Calculated properties

When unstrained GaAs (F-43m) is measured, the volume is 22.59 Å³/atom (diffraction). gallium monoarsenide (ε_biax = -3% in the (111) plane) was studied in DFT (PBEsol), where its volume per atom equals 22 A^3/atom.

Within DFT (r2SCAN), InAl2SbAs2 (I-4m2) is found to have a volume per atom of 27 A^3/atom.

As measured, Ta (Im-3m) at ambient pressure has a volume of 18.06 Å³/atom (diffraction). Ta (Im-3m) (at 8 GPa) was studied in DFT (r2SCAN), where its volume per atom equals 18 A^3/atom.

Within SevenNet-l3i5 (machine-learned potential), Sr2PdSe3 (Immm) is found to have a volume per atom of 28 A^3/atom.

Experimentally, Au (Fm-3m) has a volume of 16.96 Å³/atom (diffraction). Au (Fm-3m) was studied in DFT (PBEsol), where its volume per atom equals 17 A^3/atom.

PdCuSn2 (P-3m1) was studied in DFT (PBE), where its volume per atom equals 20 A^3/atom.

AuAgLi2 (Fm-3m) was studied in r²SCAN+rVV10, where its volume per atom equals 15 A^3/atom.

lithium borocarbide (P63/mmc) (uniaxial strain ε = -0.5% along [1-100]) was studied in DFT (PBEsol), where its volume per atom equals 7 A^3/atom.

Experimentally, C (Fd-3m) has a volume of 5.67 Å³/atom (323 K, diffraction). 4H diamond (C) (P63/mmc) was studied in DFT-LDA, where its volume per atom equals 6 A^3/atom.

Experiment gives Ba2ZnWO6 (Fm-3m) at ambient pressure a volume of 13.37 Å³/atom (diffraction). Ba2ZnWO6 (Fm-3m) (at 8 GPa) was studied in DFT (PBEsol), where its volume per atom equals 13 A^3/atom.

Within DFT-LDA, Li2MgIn (Fm-3m) is found to have a volume per atom of 17 A^3/atom.

When MgTe (P63mc) is measured, the volume is 33.00 Å³/atom (diffraction). magnesium telluride (Cmc21) was studied in DFT (PBEsol), where its volume per atom equals 33 A^3/atom.